## rhombohedral Sr3Ir7Zn2 (R-3m)
r²SCAN results
states at the Fermi level: 0.65 per eV per atom

## Zr4MnNiAs2 (Pm)
r²SCAN results
quadrupole coupling size (Ni): 11.2 MHz
highest NQR line (Ni): 6.09 MHz

## LaB (Cmcm)
r2SCAN+rVV10 results
field gradient Vzz (La): 27.2 ×10²¹ V/m²
field gradient's asymmetry (La): 0.39
quadrupole coupling size (La): 135 MHz
highest NQR line (La): 28.6 MHz
field gradient Vzz (B): -1.43 ×10²¹ V/m²
field gradient's asymmetry (B): 0.07

## tetragonal RbBS2O8 (P4/ncc)
r²SCAN results
formation energy: -1.8 eV per atom

## orthorhombic Mn5Co6Sb (Immm)
r²SCAN results
site moments (Sb): -0.06 μB

## Li2P3 (C2/m)
r²SCAN results
nearest neighbours (P–P): 2.19 Å
nearest neighbours (Li–P): 2.53 Å

## cubic PuRh3C (Pm-3m)
r²SCAN results
density: 12.8 g/cm³

## tetragonal CoZnAs (P4/nmm)
r²SCAN results
log moment slope with log volume: 2.68
hydrostatic bulk modulus: 120 GPa

## tetragonal V2CrCoIr2Al2 (P-4m2)
r²SCAN results
mean interband ε2 from 800 to 2500 nm: 24

## Sc4Zr2In3N3 (C2/c)
r²SCAN results
states at the Fermi level per eV per atom of its element (Sc 3d): 0.48
states at the Fermi level per eV per atom of its element (Zr 4d): 0.70
states at the Fermi level per eV per atom of its element (In 5s): 0.038
states at the Fermi level per eV per atom of its element (In 5p): 0.20
states at the Fermi level per eV per atom of its element (N 2p): 0.044

## trigonal RbBaVF6 (P3m1)
r2SCAN+U results
electron mass (along c): 25 m_e

## tetragonal BaCu4TiO(PO4)4 (P42_12)
r2SCAN+U results
volume: 12 Å³ per atom
measured: volume = 12.16 Å³/atom (294 K, diffraction)

## tetragonal LaIrPtSi2 (P4/nmm)
r²SCAN results
remark: metallic, and in good metals electrons carry most of the heat
bulk over shear modulus: 1.90
longitudinal sound speed: 5.10 km/s
transverse sound speed: 2.84 km/s
mean sound speed: 3.16 km/s
Debye temperature: 360 K
minimum lattice thermal conductivity: 0.88 W/(m K)

## C7H8S (P21/c)
r2SCAN with spin–orbit coupling results
valence spin splitting: 0.00 meV
valence spin splitting coefficient α: 0.00 eV Å
conduction spin splitting: 0.00 meV
conduction spin splitting coefficient α: 0.00 eV Å

## tetragonal MgCo2RuC (P4/mmm)
r²SCAN results
nearest neighbours (Co–C): 1.91 Å
nearest neighbours (Ru–C): 2.00 Å
nearest neighbours (Mg–Ru): 2.70 Å

## LaAu2InAl (P4/nmm)
r²SCAN results
absorption of a small sphere in water (400 to 700 nm): 22 μm²/μm³
absorption of a small sphere in water (700 to 1350 nm): 6.3 μm²/μm³

## rhombohedral Ca2YAl9 (R-3m)
r²SCAN results
mean Bader basin volume (Ca): 14.4 Å³
mean Bader basin volume (Y): 18.0 Å³
mean Bader basin volume (Al): 21.3 Å³

## trigonal HfTi3C2Sb2 (P3m1)
r²SCAN results
shear modulus: 53.5 GPa
Young's modulus: 143 GPa
Poisson ratio: 0.34
density: 7.88 g/cm³
hydrostatic bulk modulus: 147 GPa
universal anisotropy index: 2.9

## SrMg5Br12 (C2/m)
r2SCAN with spin–orbit coupling results
valence spin splitting: 0.00 meV
valence spin splitting coefficient α: 0.00 eV Å
conduction spin splitting: 0.00 meV
conduction spin splitting coefficient α: 0.00 eV Å

## tetragonal BaAg2Sn2 (I4/mmm)
r²SCAN results
resistivity times mean free path along worst axis: 19.1 ×10⁻¹⁶ Ω m²

## triclinic C14H8Br2N2O2Re (P-1)
r2SCAN+rVV10 results
distance to the next valence band of its spin: 0.21 eV

## TaRuZn (Cmcm)
r²SCAN results
wavelength (dip in reflectance): 670 nm
reflectance (dip in reflectance): 45 %

## C12H13CdNO6S2 (P21)
r2SCAN+rVV10 results
nearest neighbours (Cd–O): 2.23 Å

## hexagonal PbSe (P6_3/mmc)
r2SCAN+rVV10 results
electron density of states mass: 0.30 m_e
effective density of conduction states at 300 K: 4.2e+18 per cm³
distance to the next conduction band: 1.57 eV
hole mass: 0.20 m_e
hole density of states mass: 0.19 m_e
effective density of valence states at 300 K: 2e+18 per cm³
measured: PbSe (Fm-3m): hole mass = 0.34 m_e (weighted average)